First-principles data

compound  symmetry  case  method  remark  result  experimental value
Ca3 F8 Zn1  Cmmm  biaxially strained by -3.6% in the (100) plane  MACE-MPA-0 (machine-learned potential)  -  E_strain 22.13 meV/atom; ⟨σ∥⟩ (tension positive) -6.898 GPa  -
Au3 Ni3 Sn2  R-3m  -  PBEsol  -  D(E) averaged from about 0.2 eV below to about 0.2 eV above EF 0.458 states/eV per atom  -
InGa2ScN4  P-42m  -2% uniaxial strain along [100]  PBE  -  theoretical smallest direct gap 1.863 eV  -
Ge4 Pb1 Si3  Amm2  -  LAK  doubtful: it includes the strain energy of another functional's geometry  E_f 0.18 eV atom⁻¹  -
tetragonal BTO  P4mm  -  rigid-ion Morse (force field)  doubtful  minimum optical phonon frequency ω_min at the Γ point (imaginary modes negative) 191.7 cm^-1  -
Cr1 N2 Zr1  R-3m  -  r²SCAN  doubtful: it includes the strain energy of another functional's geometry  E_f -1.33 eV atom⁻¹  -
lutetium oxysulfide  P-3m1  -  HSE06@PBE  -  theoretical band gap Eg 4.10 eV  band gap = 4.48 eV (powder, diffuse reflectance)
tellurium  C2/m  -  LDA  -  Debye characteristic temperature from elastic data 131.3 K  Te (P3121): Debye temperature = 153 K (low temperature limit)
calcium orthostannate  Pbam  -  r²SCAN  doubtful  mh* (harmonic average over directions) 3.423 m0  -
InGaN2  Cm  -  r²SCAN+D3(BJ)  -  mh* (harmonic average over directions) 0.259 m0  -
Co1 Cu1 F5 Rb1  Imma  -  PBE+U  -  maximum local spin moment 2.750 Bohr magnetons  -
ordered KCl0.5Br0.5  R-3m  biaxially strained by -0.8% in the (0001) plane  MACE-MPA-0 (machine-learned potential)  -  atomic volume 34.8 Å^3/atom  -
TiCu  R-3m  -  PBE  -  a 2.718 Å; unit-cell edge length c 13.71 Å; volumetric mass density 6.332 g/cm³; mean nearest-neighbour distance 2.718 Å; minimum distance from Cu to any other atom 2.718 Å  TiCu (amorphous): density = 6.25 g/cm³
h-BN  P63/mmc  at 1.5 GPa  rev-vdW-DF2  -  theoretical band gap Eg 3.30 eV  BN (hexagonal, P63/mmc) at ambient pressure: band gap = 6.4 eV (approximate)
Co2 Ir1 Si4 Ti1  Pm  at 4 GPa  SCAN  -  D(E) averaged from about 0.2 eV below to about 0.2 eV above EF 0.639 states/eV per atom  -
N6 Nb5  P63/mcm  biaxially strained by -3% in the (0001) plane  PBEsol  -  D(E) averaged from about 0.4 eV below to about 0.4 eV above EF 0.308 states/eV per atom; E_strain 39.72 meV/atom; ⟨σ∥⟩ (tension positive) -20.18 GPa  -